Simulation summary

Sr2AuN [Cmcm, No. 63]
functional: DFT-r2SCAN
average volume per atom: 23.5 Å3/atom
experiment: volume = 23.61 Å³/atom (diffraction)

NiMn2Ti3(PO4)6 [R3, No. 146]
functional: r2SCAN+U
average volume per atom: 12.3 Å3/atom

AgIn3As2Te2 [P-4m2]
functional: r2SCAN+rVV10
average volume per atom: 30.7 Å3/atom

Cd3Se2S [Cc, No. 9]
functional: DFT-r2SCAN
average volume per atom: 27.6 Å3/atom

Fe8Ir [I4/mmm, No. 139]
functional: DFT-r2SCAN
average volume per atom: 12.2 Å3/atom

Sr3Sb4O12 [Im-3m, No. 229]
functional: DFT-r2SCAN
average volume per atom: 14.1 Å3/atom

HfNb2Mo [Immm, No. 71]
functional: r2SCAN+rVV10
average volume per atom: 18.1 Å3/atom

Ni9SiSb2 [P4/mmm, No. 123]
functional: DFT-r2SCAN
average volume per atom: 11.8 Å3/atom

Sr3W2O9 [C2/c, No. 15]
functional: r2SCANh
average volume per atom: 12.8 Å3/atom

Ag2HgSiSe3S [Cm, No. 8]
functional: DFT-HSE06
average volume per atom: 25.1 Å3/atom

SrPdPb [Pnma, No. 62]
functional: DFT-r2SCAN
average volume per atom: 26.1 Å3/atom

CsSbTeO6 [Imma, No. 74]
functional: r2SCANh
average volume per atom: 14.7 Å3/atom

CuIn3Sb2Te2 [P-4m2]
functional: DFT-r2SCAN
average volume per atom: 32.8 Å3/atom

Ca2MgAl2Si3O12 [P-1, No. 2]
functional: DFT-r2SCAN
average volume per atom: 10.7 Å3/atom

YMg2Cr3S8 [R-3m]
functional: DFT-r2SCAN
average volume per atom: 20.2 Å3/atom

Ca2FeIrO6 [P21/c, No. 14]
functional: DFT-r2SCAN
average volume per atom: 11.3 Å3/atom

Sc4CP2 [Pbam, No. 55]
functional: DFT-PBEsol
average volume per atom: 17.4 Å3/atom

MnRuGe [C2/m, No. 12]
functional: DFT-r2SCAN
average volume per atom: 13.9 Å3/atom

Ga2Se5 [I4/m, No. 87]
functional: DFT-r2SCAN
average volume per atom: 25.3 Å3/atom

Al2WO6 [P42/mnm]
functional: DFT-r2SCAN
average volume per atom: 9.6 Å3/atom

LuZn3GaO6 [R3m, No. 160]
functional: DFT-HSE06
average volume per atom: 12.1 Å3/atom

HfMoTc2 [Fm-3m, No. 225]
functional: DFT-r2SCAN
average volume per atom: 15.9 Å3/atom

BaFe2Al9 [P6/mmm, No. 191]
functional: DFT-r2SCAN
average volume per atom: 18.1 Å3/atom

V2RuN [P63/mmc]
functional: DFT-r2SCAN
average volume per atom: 11.1 Å3/atom